| Formula | Space group | Case | observed | Functional | Remark | Result |
|---|---|---|---|---|---|---|
| 2H-MoS₂ | - | Y_Mo | - | HSE06 | not checked against measurements | highest stable charge 0.00 e; lowest stable charge -2 e |
| amorphous Al2O3 with 7.2 OH per nm² | - | reaction O-H* + Ru(tmm)(CO)3 → O-Ru(CO)3(tmm·H)* (Ru(tmm)(CO)3 = tricarbonyl(trimethylenemethane)ruthenium) at a full inhibitor layer of (dimethylamino)trimethylsilane (bound by SiMe3(NMe2) + H* → SiC3H9* + C2H7N; 2.7 per nm²), less one molecule per cell,, 1.11 nm² cell, gas at 10 Pa | - | transition-state theory on r2SCAN+rVV10 | not checked against measurements; one patch of a glass that a learned potential made; the product can fall back, so it assumes a further step that takes 1 s; the slab has a lower form; with estimated vibrations | log10 of the net rate per site in s⁻¹, ignoring competing reactions (150 °C) -9.3; log10 of the net rate per site in s⁻¹, ignoring competing reactions (250 °C) -10.2; log10 of the net rate per site in s⁻¹, ignoring competing reactions (350 °C) -10.8 |
| amorphous GeS2 | - | reaction Ge-S + HF → Ge-F + H-S of one molecule with one Ge-S bond, at one 2.27 Å bond picked as typical, with the attacked Ge bonded to 4 S, and the leaving S to 2 Ge at an angle of 82° to the bond | - | r2SCAN+rVV10 | barely checked against measurements; a learned potential made the glass; probably about 0.2 eV too low, to judge by coupled cluster on molecules | transition-state energy (relative to the free gas and the empty glass) 0.94 eV; activation barrier (from the molecule's lowest state beside the bond) 1.25 eV |
| IrSi | Pnma | (101) surface, outer planes as cut: Si/Ir2/Ir2/Si at depths of 0.0/0.2/1.9/2.1 Å, axes: 5.6 × 3.3 × 6.3 Å | IrSi (Pnma): work function = 5.08 eV (photoemission in UHV) | rev-vdW-DF2 | not checked against measurements | work function 5.10 eV |
| tantalum cluster (n = 6) on a bare TaC(100) substrate | - | lowest total energy among the structures sampled, no cluster-surface reaction | - | PBEsol | the same calculation in r2SCAN+rVV10 missed its lab check; a larger cell may hold a lower, longer shape; rests on an intact structure that is metastable against reacting with the surface | energy to split into adsorbed clusters of 3 and 3 atoms 3.94 eV |
| asymmetric 60° grain boundary (3 1 -12)/(0 0 1) in D023 Al3Zr | - | - | - | r²SCAN | - | excess volume per area 0.21 Å; shortest Al-Al distance 2.57 Å; shortest Al-Zr distance 2.66 Å; shortest Zr-Zr distance 3.23 Å |
| ZnGaInO₄ | P2/m | Fᵢ, Ga and Zn ordered in rows, charge +2, spin 3/2, about Cs symmetry, nucleus: O with 2 Ga at 1.82 to 2.10 Å and 2 Zn at 2.14 to 2.17 Å, 2.32 Å from the atom with the most spin | - | PBEsol on HSE06 geometries | - | isotropic ¹⁷O hyperfine coupling a -6.33 MHz; axial ¹⁷O hyperfine coupling b (A∥ = a + 2b) -15.1 MHz; quadrupole coupling eQVzz/h of ¹⁷O -3.16 MHz; net spin on the atom (in its Voronoi cell) 0.302 electrons |
| amorphous SiO₂ surface with an OH density of 4.1 nm⁻² | - | reaction O-H* + Hf(NMe2)4 → O-Hf(NMe2)3* + HNMe2 (Hf(NMe2)4 = tetrakis(dimethylamido)hafnium) at a full inhibitor layer of butyl(dimethylamino)dimethylsilane (bound by SiMe2(nBu)(NMe2) + H* → SiC6H15* + C2H7N; 2.1 per nm²), less one molecule per cell,, 1.45 nm² periodic slab model | - | ωB97M-V//r2SCAN+rVV10 | not checked against measurements; one patch of a glass that a learned potential made; the slab has a lower form | reaction energy (from the separated reactants to the adsorbed products) -2.30 eV; reaction energy (from the separated reactants to the separated products) -1.72 eV |
| zinc-blende SiGe | - | Pt_Si, alloy with ordered site occupancy, spin-only moment 1 μ_B at charge state +1, 2 μ_B at charge state 0 | - | DD-r2SCAN | the same atoms are lower as another defect; the spin is unsure | transition level above valence band (+1/0) 0.32 eV; transition level below conduction band (+1/0) 0.78 eV |
| gaseous VO(NH2)⁺ | - | doublet, cation of: amidooxovanadium | - | ωB97X-D3(BJ) | - | zero-point energy 0.783 eV; lowest harmonic wavenumber 258 cm-1; highest harmonic wavenumber 3591 cm-1 |
| polar o-phase (Pca21) Hf₀.₅Zr₀.₅O₂ (011) film with 8 layers of metal ions and vacuum on both sides | - | polar axis c, Hf and Zr in alternate planes, with 1 × (O replaced by N on the positive face and O replaced by F on the negative face) per 37 Å² cell | - | PBEsol on r2SCAN+rVV10 geometries | not checked against measurements | surface energy (mean of both faces, relative to the crystal and free HF and NH3 and H2O at 0 K) 1.66 J/m2; energy relative to the bulk monoclinic (P21/c) phase and free HF and NH3 and H2O at 0 K 539.2 meV per cation; energy of the crystal that it was cut from relative to the bulk monoclinic (P21/c) phase 55.2 meV per cation; vacuum level at the polarization's positive face minus that at its negative face -0.19 eV |
| monoclinic (P21/c) Hf0.5Zr0.5O2 with Al on 3.12% of the cation sites, Y on 3.12% of the cation sites and compensating vacancies on 1.56% of the O sites | - | stress-free, one quasi-random Hf15Zr15AlYO63 cell | - | r2SCAN+rVV10 | - | mean Bader charge of Al 2.59 e; mean Bader charge of Hf 2.72 e; mean Bader charge of Zr 2.68 e; mean Bader charge of Y 2.24 e; mean Bader charge of O -1.36 e |